Calculated properties

Na4Ca2MgSi2N6 in C2/m by r2SCAN -> maximum directional lattice thermal conductivity at room temperature from the Boltzmann transport equation with r2SCAN 8.77 W/m·K
spinel Sc2ZnO4(3 1 0) surface by r2SCAN+rVV10 -> specific surface energy 1.7 J/m2
Ag2HfTe3 in C2/m by r2SCAN+rVV10 -> bulk modulus 42 GPa
Ir3MoHf4 in No. 139 by r2SCAN -> density ρ 16.60 g/cm³, energy relative to competing phases 3 meV atom⁻¹, atomization energy per atom 7.47 eV atom⁻¹, DOS(E_F) 0.34 per eV per atom
Sn2TiO6 in No. 136 by r2SCAN+rVV10 -> V/N 11 Å³ per atom
Pd2La2O5(1 2 1) surface in No. 84 by r2SCAN -> specific surface energy 1.2 J/m2
CaFe2O4-type Al2MgO4 by r2SCAN0 -> net spin moment 0.0 μB per atom
Pd5Fe3 in No. 65 by r2SCAN -> shear modulus 66 GPa, E 177 GPa
GeO2 in No. 217 by TASK -> calculated VBM–CBM gap 5.8 eV; vs experiment: GeO2 (rutile, P42/mnm): band gap = 4.68 eV (10 K, optical absorption)
Zr6C5 in C2/m by r2SCAN -> V/N 14 Å³ per atom
LiOH·H2O in C2/m by optB86b-vdW -> density ρ 1.53 g/cm³, energy relative to competing phases -21 meV atom⁻¹; vs experiment: density = 1.51 g/cm³ (monoclinic)
Sc3BiS6 in No. 11 by r2SCAN+rVV10 -> density ρ 4.29 g/cm³, energy relative to competing phases 35 meV atom⁻¹, atomization energy per atom 5.09 eV atom⁻¹